- alpha-CF4, at a pressure of 4 GPa: r²SCAN+D3(BJ) electron effective mass 0.65 electron masses
- Li4HF3 in Pm-3m, -1.5% uniaxial strain along [111]: DFT (r2SCAN) (remark: doubtful: two programs disagree under PBEsol) electron effective mass 1.35 electron masses
- ordered BeS0.5Se0.5 in I-42d, no. 122, biaxially strained by -3% in the (100) plane: PBEsol+D3(BJ) (remark: doubtful) electron effective mass 0.34 electron masses
- MgBi2O4 in C2/m, no. 12, cell parameters taken from CdBi2O4: PBEsol+D3(BJ) (remark: doubtful) electron effective mass 0.51 electron masses
- zinc blende CdSe in F-43m, no. 216, uniaxial strain ε = +2.25% along [111]: hybrid DFT (HSE06) electron effective mass 0.11 electron masses; vs lab value: CdSe (F-43m): electron mass 0.119 m_e (film, doped, 10.5 nm, 4.2 K, cyclotron resonance)
- KNaSr2Cl6 in R3, no. 146, uniaxial strain ε = +1.5% along [11-20]: DFT (PBEsol) electron effective mass 0.43 electron masses
- Cd3Be2STe4 in Cm, no. 8, [010]–[100] shear strain: +3%: hybrid DFT (HSE06) electron effective mass 0.17 electron masses
- CsKNa2Mg4Bi4 in I4mm: TASK electron effective mass 0.19 electron masses